First-principles data

FeTa2O6 (C2/m, No. 12) was studied in r²SCAN, where its largest local magnetic moment (spin contribution) equals 3.494 μB. In experiments on FeTa2O6 (P42/mnm), the ordered moment is 4.08 μB (for Fe).

Ag2CrGaF8 (Cmmm, No. 65) was studied in LDA, where its largest local magnetic moment (spin contribution) equals 2.968 μB.

Mg2Cr2O7 (C2/m, No. 12) was studied in LDA, where its largest local magnetic moment (spin contribution) equals 1.016 μB.

Within r²SCAN, F_{O} (site 2 of 2) in a sheet of MoO2Cl2 (1 out of 8) (remark: doubtful: the result may have an error that comes from the set-up or the analysis) is found to have a largest local magnetic moment (spin contribution) of 0.241 μB.

Within TM, Tl_{i}× in Fr2ScTlBr6 (Fm-3m, No. 225) (30 atoms per supercell) (remark: doubtful) is found to have a largest local magnetic moment (spin contribution) of 0.246 μB.

Cs3MnI5 (I4/mcm) was studied in r2SCAN+rVV10, where its largest local magnetic moment (spin contribution) equals 4.506 μB.

The (11-20) facet of MgSnCoF6 (P312, No. 149) (5.3 Å thick film) was studied in GGA-PBEsol, where its largest local magnetic moment (spin contribution) equals 2.509 μB.

Within M06-SX, V_{Cr}× (site 3 of 3) in KCr5Se8 (C2/m, No. 12) (28 atoms per supercell) (remark: doubtful: a reported test of magnetic order or of stability may not show what is said of it) is found to have a largest local magnetic moment (spin contribution) of 3.365 μB.

PbFCl-type NdSF was studied in HSE, where its largest local magnetic moment (spin contribution) equals 2.839 μB.

Within GGA-PBEsol, Li_{Cd} in double perovskite Ba2CdWO6 (1 out of 4) is found to have a largest local magnetic moment (spin contribution) of 0.048 μB.

Within WC, KH3Cu2S2O10 (C2/m) is found to have a largest local magnetic moment (spin contribution) of 0.604 μB.

The (010) facet of In2CrTeO8 (Cmmm, No. 65) (3.4 Å thick film) was studied in r²SCAN, where its largest local magnetic moment (spin contribution) equals 1.896 μB.

Within GGA-PBEsol, the (001) facet of BaAgCrTe3 (P2_1/m, No. 11) (9.5 Å thick film) is found to have a largest local magnetic moment (spin contribution) of 3.239 μB.

Within GGA-PBEsol, the (11-20) facet of MnCo3 (P-6m2, No. 187) (4.9 Å thick film) (remark: doubtful: the cells may differ in a second way, such as a distortion that only some of them made, so their differences needn't come from the stated change) is found to have a largest local magnetic moment (spin contribution) of 3.781 μB.

Within PBEsol+U, the (001) facet of CaMnF6 (Fm-3m, No. 225) (12.1 Å thick film) is found to have a largest local magnetic moment (spin contribution) of 2.852 μB.

A (110)-cut slab of Cs2CrF6 (≈13 Å thick, F → H substitution at the outermost F sites) was studied in HSE12, where its largest local magnetic moment (spin contribution) equals 1.767 μB.

Within r2SCAN+rVV10, the (100) facet of CrSnO4 (I-4m2, No. 119) (5.7 Å thick film) is found to have a largest local magnetic moment (spin contribution) of 2.013 μB.

VSnS4 (P2_1/c, No. 14) was studied in HSE12, where its largest local magnetic moment (spin contribution) equals 1.730 μB.

Within LDA, CsMnCl3 (Pm-3m, No. 221) is found to have a largest local magnetic moment (spin contribution) of 4.455 μB.

Within r²SCAN, Ni_{Co} (next to 6 Co, 2 Ge and 3 Si) in Co7Ge3Si (P3m1, No. 156) (1 out of 21) is found to have a largest local magnetic moment (spin contribution) of 1.811 μB.

EuIn2O4 (C2/m, No. 12) was studied in GGA-PBEsol, where its largest local magnetic moment (spin contribution) equals 6.304 μB.

Within r²SCAN, the (110) surface of Rb2ReBr6 (Fm-3m) (11.1 Å film) (remark: not the ground state) is found to have a largest local magnetic moment (spin contribution) of 2.204 μB.

RhPO5 (C2/c, No. 15) was studied in HISS, where its largest local magnetic moment (spin contribution) equals 0.837 μB.

Within GGA-PBEsol, FrMnCl3 (P6_3/mmc, No. 194) is found to have a largest local magnetic moment (spin contribution) of 4.396 μB.

V2MnBr6 (C2/m) was studied in r²SCAN (remark: not the ground state), where its largest local magnetic moment (spin contribution) equals 4.619 μB.

cubic SrMnO3 was studied in HSE, where its largest local magnetic moment (spin contribution) equals 2.685 μB. Experimentally, it has an ordered moment of 2.6 μB (for Mn, 77 K, neutron diffraction).

Within HSE12, the (11-20) facet of AgMnSe2 (P-3m1, No. 164) (7.5 Å thick film) is found to have a largest local magnetic moment (spin contribution) of 4.405 μB.

Within r²SCAN, Te_{I} (site 3 of 3) in Ba4PI5 (P-1, No. 2) (1 out of 15) (remark: doubtful) is found to have a largest local magnetic moment (spin contribution) of 0.714 μB.

Within HISS, the (110) surface of Hf3MnN (Cmcm) (6.2 Å film) is found to have a largest local magnetic moment (spin contribution) of 4.527 μB.

Within r²SCAN, Rb_{Ra} in Ra2ZrSnO6 (Fm-3m, No. 225) (1 out of 8) is found to have a largest local magnetic moment (spin contribution) of 0.046 μB.

BaVF6 (R-3) was studied in GGA-PBEsol, where its largest local magnetic moment (spin contribution) equals 0.940 μB.

Within GGA-PBEsol, DyRh2Si2 (I4/mmm, No. 139) is found to have a largest local magnetic moment (spin contribution) of 4.726 μB. Experimentally, DyRh2Si2 (I4/mmm) has an ordered moment of 9.9 μB (for Dy, give or take 1, below 52 K, by neutron diffraction, on a powder).